θ-Al2O3 [C2/m], neutral Al vacancy (6-fold site), 30-atom cell
functional: DFT-LDA
net spin moment of the cell: 3 μB
largest spin moment on one atom: 0.514 μB

HfNb2 [P-3m1], Mn substituting for Hf, 25% Mn
functional: DFT (PBE)
density of states within about 0.4 eV of the Fermi level: 1.301 states/eV per atom

Zr$_2$Si$_3$Ge$_5$ [#119]
functional: DFT (PBEsol)
density of states within about 0.4 eV of the Fermi level: 0.539 states/eV per atom

lautite (CuAsS) [#62], Co atom occupying a Cu lattice site, 1-in-8 replacement
functional: DFT (PBE)
lattice constant a: 11.44 Å
lattice constant b: 3.804 Å
lattice constant c: 5.442 Å
mean distance from the doped site to its 4 nearest neighbours: 2.247 Å
change in volume per atom: -0.885 %

LaYNb2O8 [C2], neutral Nb interstitial, 24-atom cell
functional: DFT (PBE)
largest shift of a host atom: 0.278 Å

TaMoN$_2$ [#156], neutral Mo-on-Ta antisite defect (site 1 of 2), vs. pure elements, 32 atoms/cell
functional: PET-OMat-S (machine-learned potential)
defect formation energy: 0.74 eV

Si3Ge2Sn [P3m1]
functional: GFN1-xTB (tight binding)
bulk modulus: 72 GPa

alpha-strontium disilicide
functional: PET-MAD-S 1.6+D3(BJ) (machine-learned potential)
energy of formation: -0.45 eV/atom
observed: SrSi2 (I41/amd): formation enthalpy -120.9 kJ/mol (298 K, Knudsen effusion mass spectrometry and weight loss)

L11 PtAg [#166]
functional: DFT (PBEsol)
density of states within about 0.4 eV of the Fermi level: 0.439 states/eV per atom

ZrSnH$_3$ [#63]
functional: DFT (PBEsol)
density of states within about 0.4 eV of the Fermi level: 0.198 states/eV per atom

quaternary Heusler VFeCoAl [F-43m], (110) surface, 6.0 Å film
functional: AM05
net moment: 0.05 μB/atom

trigonal InGaAl2Sb4 [P3m1], neutral In monovacancy, 32-site supercell
functional: DFT (PBE)
calculated gap between filled and empty levels: 0.000 eV

Pd (palladium)
functional: DFT (PBEsol)
bulk modulus: 205 GPa
observed: bulk modulus 195 GPa (corrected for zero-point effects)

(110)-oriented beta-silicon carbide surface, slab thickness 9.3 Å, H-passivated
functional: PBEsol+D3
ionization energy: 5.05 eV

(110)-oriented AlFe surface [#221], 6.0 Å slab
functional: DFT (PBE)
remark: doubtful: it includes the strain energy of another functional's geometry
surface energy: 2.05 J/m2

HgZnSSe [#156]
functional: HSE06 hybrid DFT
calculated smallest direct gap: 0.832 eV

ScAlO$_3$ (scandium aluminate) [#155], F atom occupying an O lattice site (next to 2 Al), 8.33% F doping
functional: DFT (PBE)
net spin moment of the cell: 1 μB
largest spin moment on one atom: 0.373 μB

2H-SnS2 [P-3m1], sheet, 1 layer
functional: DFT-LDA
electron affinity: 5.45 eV
observed: SnS2 (P-3m1): electron affinity 4.16 eV (single crystal, 300 K, slight surface contamination, possible band bending, XPS and IPES)

(10$\bar{1}$0)-oriented NbTa$_2$O$_6$ surface [#164], 9.4 Å slab
functional: DFT (PBE)
mean distance to the nearest neighbour: 1.995 Å
distance between the film's outermost nuclei: 8.741 Å
shortest distance between two atoms: 1.887 Å

Ge$_4$Te$_3$Se, nanosheet
functional: DFT (PBE)
ionization energy: 4.32 eV

CdI2-type tin diselenide, nanosheet, 3L
functional: PBE+D3(BJ)
ionization energy: 5.90 eV

HfZrTaNb$_2$N$_5$ [#44]
functional: r2SCAN meta-GGA
energy of formation: -1.48 eV/atom

TaW$_2$N$_3$ [#159], neutral Ta vacancy defect, supercell size: 36 atoms
functional: DFT (PBEsol)
density of states within about 0.4 eV of the Fermi level: 0.364 states/eV per atom

GeHfO$_3$, nanosheet
functional: PBE0@PBE
ionization energy: 6.86 eV